First-principles data

| formula | space group | case | measured | functional | result |
|---|---|---|---|---|---|
| Nb3TiC2Sn2 | P3m1, no. 156 | - | - | r²SCAN+SOC | density of electronic states g(E) within roughly 0.2 eV on either side of the Fermi level 0.464 states/eV per atom |
| CsKGe2Sb2 | P3m1, no. 156 | - | - | PET-OMat-S (machine-learned potential) | softest optical mode frequency at q = 0 (negative if unstable) 33.00 cm-1 |
| BaPtCdGa2 | I-4m2 | -0.75% uniaxial strain along [110] | - | MACE-MPA-0 (machine-learned potential) | average volume per atom 23.4 Å³/atom |
| Cu2TiSe2Te | Imm2, no. 44 | +1.5% biaxial strain in the (001) plane | - | SevenNet-0 (machine-learned potential) | average volume per atom 24.3 Å³/atom |
| LaSnSbO6 | P-31m, no. 162 | - | - | MACE-MPA-0 (machine-learned potential) | modulus of rigidity (Hill average) 44.71 GPa; aggregate Young's modulus Y (VRH) 117.3 GPa; maximum zone-centre vibrational frequency of the computational cell 629.3 cm-1; ΔE relative to the P312 configuration 31.30 meV atom⁻¹; Hill-averaged Poisson ratio 0.312; longitudinal sound velocity v_l (polycrystalline) 5.265 km s⁻¹ |
| In2S3 (indium sulfide) | R-3c, no. 167 | -1% uniaxial strain along [11-20] | unstrained In2S3 (R-3c): volume = 21.83 Å³/atom (diffraction) | PET-OMAD-S (machine-learned potential) | average volume per atom 21.9 Å³/atom |
| Ba2In2O5 | P21/c | - | - | DFT (r2SCAN) | heat of formation -2.17 eV atom⁻¹ |
| Sn7S2Se2Te3 | C2/m, no. 12 | -1.5% uniaxial strain along [100] | - | DFT-PBEsol | average volume per atom 27.2 Å³/atom |